With r²SCAN, we obtain for barium bismuthate (space group P-1) a net magnetic moment μ of 0.00 μB/atom. With r²SCAN, we obtain for BaS2SeSi (space group Pnma) a theoretical smallest direct gap of 2.79 eV. Calculations on LiCaB9 (lithium calcium boride) (space group C2/m) with r²SCAN yield an elastic shear modulus of 81 GPa and a Young's modulus of 206 GPa. With r²SCAN, we obtain for MgS (space group P63/mmc) an atomic volume of 21.1 Å3/atom. In the lab, MgS (Fm-3m) shows a volume of 17.61 Å³/atom (diffraction).